First-principles data

A (10-10) slab of Bi-Pd compound BiPd (space group P6_3/mmc, #194) (film thickness 11.1 Å) was studied in PET-MAD-S 1.6 (machine-learned potential), where its surface formation energy equals 0.68 J/m2.

Within PBEsol, CoIr (space group P4/mmm) is found to have a density of states within about 0.4 eV of the Fermi energy of 1.330 states/eV per atom, a spin polarization P close to the Fermi level of -5.98 % and a maximum local spin moment of 0.853 μB.

GaAlN2 (space group Pmn21) was studied in LDA (remark: doubtful: it includes the strain energy of another functional's geometry), where its formation energy from the elements equals -1.28 eV/atom.

Within PBEsol, CdZn3S4 (space group P3m1) is found to have a calculated max. energy gap near EF of 1.502 eV and a calculated HOMO-LUMO energy gap ΔEHL of 1.502 eV. In the lab, Cd0.25Zn0.75S (alloy, P63mc) shows a band gap of 3.2 eV (film, optical absorption).

Within SevenNet-0 (machine-learned potential), alpha-Co (10-10) (space group P6_3/mmc, #194) (film thickness 6.4 Å) is found to have a surface formation energy of 2.12 J/m2. When Co (β (HCP), P63/mmc) is measured, the mean surface energy is 2.1 J/m².

Within PBEsol, Nb (1 1 1) (space group Im-3m, #229) (film thickness 7.5 Å) is found to have a density of states within about 0.2 eV of the Fermi energy of 1.054 states/eV per atom.

Within PBEsol, the (111) surface of Mo3Ni (space group Pm-3m) (8.8 Å film) is found to have a surface formation energy of 2.92 J/m2.

A (1 0 1) slab of ruthenium nickel silicide RuNiSi4 (space group P4/mmm, #123) (film thickness 9.6 Å) was studied in PBE, where its E_vac − EF equals 4.99 eV.

The (010) surface of ZrNb2 (space group Fmmm) (9.9 Å film) was studied in PBE, where its surface formation energy equals 1.73 J/m2.

Within PBEsol, selenium on the phosphorus site (next to 4 In) in ordered In0.8Al0.2P0.6As0.4 (space group Cm, #8) (1 of 9 replaced) is found to have a lattice parameter a of 7.274 angstrom, a cell parameter along the b axis of 4.191 angstrom, a unit-cell parameter c of 17.15 angstrom, an average bond length at the dopant site (4 nearest neighbors) of 2.715 angstrom and a change in cell volume per atom of 1.995 %.

rutile TiO2 (1 0 0) (film thickness 7.0 Å) was studied in PBE, where its electron affinity χ equals 5.72 eV. Experimentally, TiO2 (rutile, P42/mnm) has an electron affinity of 4 eV (single crystal, vacuum-reduced n-type, derived using Au work function 4.9 eV, Au Schottky barrier height).

the molybdenum ruthenium nitride MoRuN2 (space group P6_3/mmc, #194) was studied in PET-OMAD-S (machine-learned potential), where its GH equals 103.3 GPa, its Young's modulus (Voigt–Reuss–Hill average) equals 279.8 GPa, its c11 equals 458.5 GPa, its c12 equals 235.6 GPa, its c13 equals 227.4 GPa and its c33 equals 613.0 GPa.

Within r²SCAN, hexagonal Na3Sb (0001) (space group P6_3/mmc, #194) (film thickness 18.9 Å) (remark: doubtful: it includes the strain energy of another functional's geometry) is found to have a surface formation energy of 0.29 J/m2.

Zn substituting for Al in AlNbO4 (space group Pnc2) (1 in 4) was studied in PBEsol (remark: doubtful), where its total spin moment per cell equals 1 μB and its maximum local spin moment equals 0.295 μB.

Within PBEsol, a (0 0 1) slab of Mn-Fe-Ni compound MnFe2Ni3 (space group P2/m, #10) (film thickness 18.2 Å) is found to have a net spin moment of 1.57 μ_B/atom.

A (1 1 0) slab of tungsten molybdenum nitride WMoN (space group I4_1md, #109) (film thickness 6.0 Å) was studied in PBEsol, where its density of states within about 0.2 eV of the Fermi energy equals 0.811 states/eV per atom.

Within PBEsol+D3, ordered GaP0.4As0.6 (space group Imm2, #44) is found to have an electron band mass of 0.06 m_0.

Within rSCAN, the iridium selenide IrSe2 (space group C2/m, #12) is found to have a density of states within about 0.4 eV of the Fermi energy of 0.269 states/eV per atom.

Li2H4O2BrCl (space group P21/m) was studied in PBE+D2 (remark: doubtful: it includes the strain energy of another functional's geometry), where its formation energy from the elements equals -1.44 eV/atom.

C3 Ge1 Si3 Sn1 (space group P3m1, #156) was studied in PBEsol, where its calculated bandgap energy equals 0.00 eV.

Within MACE-MPA-0 (machine-learned potential), Co3Cu2 (space group Immm) is found to have a bulk elastic modulus of 168 GPa.

A two-dimensional (2D) nanosheet of α-MgCl2 (space group R-3m, #166) (N = 2 layers) was studied in HSE06@PBE, where its calculated bandgap energy equals 7.31 eV. Experiment gives bulk MgCl2 (R-3m) a band gap of 9.2 eV.

Li1 Mo1 Na1 O6 Zr1 (space group R3, #146) was studied in MACE-MPA-0 (machine-learned potential), where its GH equals 50.31 GPa, its Young's modulus (Voigt–Reuss–Hill average) equals 128.2 GPa, its c11 equals 165.7 GPa, its c12 equals 56.51 GPa, its c13 equals 58.40 GPa and its c33 equals 174.1 GPa.

Fe3CoPdNi (space group Cm) was studied in PBEsol, where its volume equals 11.6 Å3/atom.

Within revPBE+D3(BJ), a two-dimensional (2D) nanosheet of Bi1 Sb1 Se3 (space group R3m, #160) (layer count 1) (remark: doubtful) is found to have a VBM depth below vacuum of 5.52 eV.

Pb3 S2 Se1 (11-20) (space group P-3m1, #164) (film thickness 4.2 Å) was studied in PW91 (remark: doubtful: it includes the strain energy of another functional's geometry), where its surface formation energy equals 0.17 J/m2.

A two-dimensional (2D) nanosheet of ordered Sn0.5Ge0.5S0.25Se0.75 (space group Pm, #6) (layer count 1) was studied in PET-MAD-S 1.6 (machine-learned potential) (remark: doubtful: it includes the strain energy of another functional's geometry), where its formation energy from the elements equals -0.28 eV/atom.

A sheet of Bi2Sb2Se3Te3 (space group Cm) (3 layers) was studied in PBE+D3(BJ), where its calculated bandgap energy equals 0.28 eV.

ordered Cd0.5Zn0.5Se0.75Te0.25 (0 1 0) (space group Cm, #8) (film thickness 4.2 Å) was studied in PBE0@PBE, where its calculated bandgap energy equals 3.97 eV.

Within SevenNet-0 (machine-learned potential), CuAuIn2 (space group Cmmm) is found to have a volume of 21.5 Å3/atom.

Within r²SCAN+rVV10, a neutral Se vacancy (site 4 of 4) in Sn3PtSe8 (space group P-3m1) (36-atom cell, from the pure elements) is found to have a defect formation energy of 1.51 eV.

Sb2SSeTe (space group P21/m) was studied in PBEsol, where its bulk elastic modulus equals 28 GPa.